Simulation summary

crystal  symmetry  case  theory  remark  result  expt.
trigonal ordered Mg$_{0.25}$Cd$_{0.5}$Zn$_{0.25}$S  P3m1, trigonal  uniaxial [11$\bar{2}$0] strain of -3.6%  HSE06@PBE  -  calculated VBM–CBM gap 2.51 eV  -
HfZrTi2Si8  C222  +2.4% shear strain between [100] and [001]  PBEsol  -  density of states N(E) averaged over approximately E$_F$ ± 0.4 eV 0.342 states/eV per atom; elastic strain energy 2.904 meV per atom; σ$_{shear}$ 2.585 GPa  -
cubic Cs$_2$SeBr$_6$  Fm$\bar{3}$m, cubic  -  PBE  -  formation energy -1.08 eV per atom  -
orthorhombic potassium scandium tin oxide (KScSn$_2$O$_6$)  Pmm2, orthorhombic  -  MACE-MPA-0 (machine-learned potential)  -  lowest Γ-point phonon frequency excluding acoustic modes (imaginary reported as negative) -75.48 1/cm  -
CoFePBr  -  2D sheet, keeping the MnFePBr lattice  PBEsol  -  distance between the outermost atomic planes 3.156 Å; average distance from the Co site to its 8 nearest neighbors 2.431 Å  -
trigonal GaIn$_5$P$_3$As$_3$  P3m1, trigonal  -  PET-OMat-S (machine-learned potential)  -  G$_{VRH}$ 29.15 GPa; isotropic Young's modulus in the Voigt–Reuss–Hill (VRH) scheme 73.98 GPa; elastic modulus C$_{11}$ 94.13 GPa; elastic modulus C$_{12}$ 38.13 GPa; elastic modulus C$_{13}$ 25.73 GPa; elastic modulus C$_{33}$ 112.7 GPa  -
monoclinic zirconium carbide (Zr$_6$C$_5$)  C2/m, monoclinic  -  r2SCAN  -  density of states N(E) averaged over approximately E$_F$ ± 0.4 eV 0.250 states/eV per atom  -
cubic titanium vanadium cobalt silicide (TiV$_2$Co$_{20}$Si$_6$)  Fm$\bar{3}$m, cubic  -  PBE  -  maximum site-projected spin moment 1.070 Bohr magnetons  -
ScNbMo2Fe2  Imm2  uniaxially strained by -1% along [010]  PBEsol  -  density of states N(E) averaged over approximately E$_F$ ± 0.2 eV 1.129 states/eV per atom; elastic strain energy 1.340 meV per atom; applied uniaxial stress (σ > 0 for tension) -2.423 GPa  -
rhombohedral ordered GaP$_{0.4}$As$_{0.4}$Sb$_{0.2}$  R3m, rhombohedral  biaxially strained by -2.4% in the (10$\bar{1}$0) plane  GFN1-xTB (tight binding)  -  elastic strain energy 10.07 meV per atom; mean in-plane stress σ$_∥$ (positive = tensile) -2.884 GPa  -
Ga3Al2As2Sb3  R3m  -  PBE+D3  -  average volume per atom 27.0 Å³ per atom  -
tetragonal ordered Ga$_{0.5}$Al$_{0.5}$N  I4$_1$/amd, tetragonal  -  PW91  -  calculated VBM–CBM gap 2.04 eV  -
Nb3Rh  Pm-3n  -  PET-OMat-S (machine-learned potential)  -  average volume per atom 17.3 Å³ per atom  volume = 16.73 Å³/atom (diffraction)
rhombohedral NbSiC$_2$  R3m, rhombohedral  -  PET-OMat-S (machine-learned potential)  -  average volume per atom 12.5 Å³ per atom  -
GeSnO4  P-3m1  at 2 GPa  PBE  doubtful  calculated VBM–CBM gap 1.49 eV  -
B2 RuAl  Pm-3m  +1.2% biaxial strain in the (001) plane  MACE-MPA-0 (machine-learned potential)  -  average volume per atom 13.9 Å³ per atom  unstrained RuAl (Pm-3m): volume = 13.39 Å³/atom (diffraction)
Cs2PtC2  P-3m1  -1.5% biaxial strain in the (10-10) plane  r2SCAN  -  m$_e$* 0.29 m₀  -
hexagonal ordered Ta$_{0.5}$Nb$_{0.5}$N  P$\bar{6}$, hexagonal  -  MACE-MPA-0 (machine-learned potential)  -  average volume per atom 11.5 Å³ per atom  -
PbSi3C3Sn  P3m1  -1.6% biaxial strain in the (0001) plane  rev-vdW-DF2  -  elastic strain energy 10.04 meV per atom; mean in-plane stress σ$_∥$ (positive = tensile) -6.735 GPa  -
w-InN  -  biaxially strained by +1% in the (0001) plane  GFN1-xTB (tight binding)  without LO-TO splitting  ω$_{max}$(Γ) 426 1/cm  InN (F-43m): highest zone-centre phonon = 457 cm⁻¹ (film, Raman scattering)
monoclinic ordered In$_{0.5}$GaAl$_{0.5}$O$_3$  Cm, monoclinic  uniaxial [001] strain of +2%  LDA  -  direction-averaged hole mass m$_h$ (harmonic mean) 2.907 m₀  -
Li2MnCl4  Fmmm  -1.5% biaxial strain in the (001) plane  PBE  -  maximum site-projected spin moment 4.371 Bohr magnetons; elastic strain energy 1.881 meV per atom; mean in-plane stress σ$_∥$ (positive = tensile) -0.942 GPa  -
tetragonal ordered Ba$_{0.5}$Sr$_{0.5}$PbO$_3$  P4/mmm, tetragonal  -  SevenNet-0 (machine-learned potential)  -  G$_{VRH}$ 41.98 GPa; isotropic Young's modulus in the Voigt–Reuss–Hill (VRH) scheme 110.6 GPa; elastic modulus C$_{11}$ 211.4 GPa; elastic modulus C$_{12}$ 45.49 GPa; elastic modulus C$_{13}$ 44.52 GPa; elastic modulus C$_{33}$ 213.7 GPa  -
EuPdSi3  Cmmm  -  PBE+U  -  cell parameter a 4.068 Å; b-axis lattice constant 22.41 Å; cell parameter along the c axis 4.255 Å  -